formula, symmetry, system, method, remark, result, experiment
NbTiGe2Si2, "C2, monoclinic", "(100) facet, 4.3 Å film", DFT (r2SCAN), "doubtful: the k-mesh, or the interpolation on it, may be too coarse", "near-Fermi-level density of states (DOS, window half-width ≈ 0.2 eV) 0.451 states/eV per atom", -
IrRu, R-3m, -, DFT (PBEsol), -, a-axis length 2.681 Å; c-axis lattice parameter 13.21 Å, -
AlCuTe2, "R-3m, rhombohedral", "(11-20) facet, 4.0 Å film", DFT (PBE), -, surface energy 0.01 J m⁻², -
SnHgNP, "P3m1, trigonal", -, HSEsol, -, calculated bandgap energy 0.00 eV, -
GaAl3O6, R3, -, HSE06@PBE, -, calculated maximum gap around the Fermi energy 6.665 eV; calculated E_LUMO − E_HOMO 6.665 eV, "GaAl3O6 (alloy, R-3c): band gap 7.88 eV (film, XPS energy-loss onset)"
TiTaO4, Cmmm, "Bi substituting for Ta, under -1% of biaxial strain in the (100) plane ({110} on the underlying tetragonal axes), 1 in 4", DFT (PBEsol), doubtful, "near-Fermi-level density of states (DOS, window half-width ≈ 0.4 eV) 0.319 states/eV per atom; spin polarization near EF 10.02 %; total magnetic moment per cell 0.440 μB", -
AgMg, "R-3m, rhombohedral", -, DFT-LDA, -, a-axis length 2.981 Å; c-axis lattice parameter 13.54 Å, -
WTa, "Cmmm, orthorhombic", "(010) facet, 4.6 Å film", DFT (PBE), -, average nearest-neighbor distance 2.682 Å; film thickness measured between the outermost atomic centers 2.301 Å; shortest interatomic distance 2.564 Å, -
CrAl3Zn2S8, "R-3m, rhombohedral", -, r2SCAN+rVV10, doubtful: it includes the strain energy of another functional's geometry, mixing energy relative to ZnCr2S4 and ZnAl2S4 in the I41/amd structure -2.312 meV atom⁻¹, -
AlB2-type MgB2, -, "neutral vacancy on the B sublattice, 24-atom cell", DFT-LDA, -, mean radial displacement of the defect's first coordination shell (positive outward) 0.312 Å; largest displacement of a host atom 0.312 Å, -
WAs2, "C2/m, monoclinic", "(100) facet, 12.0 Å film", DFT (PBE), -, average nearest-neighbor distance 2.578 Å; film thickness measured between the outermost atomic centers 10.44 Å; shortest interatomic distance 2.513 Å, -
B5N3As2, "R3m, rhombohedral", "neutral vacancy on the N sublattice (site 3 of 3), 40-atom cell", rSCAN, -, "near-Fermi-level density of states (DOS, window half-width ≈ 0.4 eV) 0.048 states/eV per atom", -